Simulation summary

Within DFT-LDA, cubic ordered Ba0.5Sr0.5MoO3 [Fm-3m] (remark: doubtful: it includes the strain energy of another functional's geometry) is found to have a formation energy from the elements of -2.81 eV atom⁻¹.
Within LAK, orthorhombic ordered Ta0.5Nb0.5O2 [Cmmm] (5 GPa) is found to have an electronic density of states near the Fermi level (within about 0.2 eV) of 0.445 states/eV per atom.
Within PET-OMat-S (machine-learned potential), orthorhombic Ba3Mg2Hf3As10 [Amm2] is found to have a wavenumber of the lowest-lying optical phonon at the Brillouin zone centre (negative if imaginary) of -94.53 cm-1.
Within PET-OMat-S (machine-learned potential), cubic PtS2 [Fd-3m] is found to have a V/N of 21.5 Å3/atom. Experimentally, PtS2 (P-3m1) has a volume of 18.26 Å³/atom (diffraction).
tetragonal Ta4C5 [I4/m] (-1% (001) biaxial strain) was studied in DFT-LDA, where its electronic density of states near the Fermi level (within about 0.2 eV) equals 0.388 states/eV per atom.
CuAu-I-type GaSb0.5As0.5 (ε_biax = +1.6% in the (100) plane, all other strains zero) was studied in optB88-vdW, where its E_strained − E_unstrained equals 5.111 meV atom⁻¹ and its direction-averaged in-plane stress σ_ip (positive for tension) equals 1.816 GPa.
Within PET-OMAD-S (machine-learned potential), cubic SrPbTi2O6 [Fm-3m] is found to have a V/N of 11.9 Å3/atom.
Within PET-MAD-S 1.6 (machine-learned potential), trigonal ordered Ga0.5Al0.5N [P3m1] (+1.5% (0001) biaxial strain) is found to have a wavenumber of the lowest-lying optical phonon at the Brillouin zone centre (negative if imaginary) of 194.0 cm-1.